DFT results

Nb2SbO7F (Cmmm), +3% biaxial strain in the (001) plane by hybrid DFT (HSE06) -> atomic volume 12.5 A^3/atom
CdZnSiO4 (#10) by DFT (r2SCAN) -> atomic volume 10.0 A^3/atom
NaPtO6I (P312) by MACE-MPA-0 (machine-learned potential) -> atomic volume 13.9 A^3/atom
Ir4HgGa3 (#123) by PET-MAD-S 1.6 (machine-learned potential) -> atomic volume 14.7 A^3/atom
Zr2I5Cl (#38) by rVV10 -> atomic volume 36.8 A^3/atom
Ga4N2AsSb (#25) by DFT (PBEsol) -> atomic volume 18.1 A^3/atom
Ca2LaLuCu2Se6 (#6) by DFT (r2SCAN) -> atomic volume 24.7 A^3/atom
CaO6Cl2 (C2/c) by DFT (PBEsol) -> atomic volume 14.0 A^3/atom
KBaTa2O6 (#225) by DFT (PBEsol) -> atomic volume 13.1 A^3/atom
In3BP4 (#38) by DFT (LDA) -> atomic volume 21.0 A^3/atom
PdSn4 (#68), (001) in-plane biaxial strain of +1% by DFT (r2SCAN) -> atomic volume 24.3 A^3/atom; vs experiment: unstrained PdSn4 (Ccce): volume = 23.55 Å³/atom (diffraction)
CsKPdSi2 (P-6m2) by DFT (r2SCAN) -> atomic volume 41.1 A^3/atom
1T-SnSe2 (#164), (10-10) in-plane biaxial strain of +1.5% by r²SCAN+rVV10 -> atomic volume 27.0 A^3/atom; vs experiment: unstrained SnSe2 (P-3m1): volume = 25.74 Å³/atom (diffraction)
Mg2SnS4 (I-42m), +2.4% biaxial strain in the (100) plane by DFT (r2SCAN) -> atomic volume 25.8 A^3/atom
PtNiAl2 (#119) by MS-PBEl -> atomic volume 13.2 A^3/atom
Ta (#229), (111) in-plane biaxial strain of +1% by LAK -> atomic volume 19.2 A^3/atom; vs experiment: unstrained Ta (Im-3m): volume = 18.06 Å³/atom (diffraction)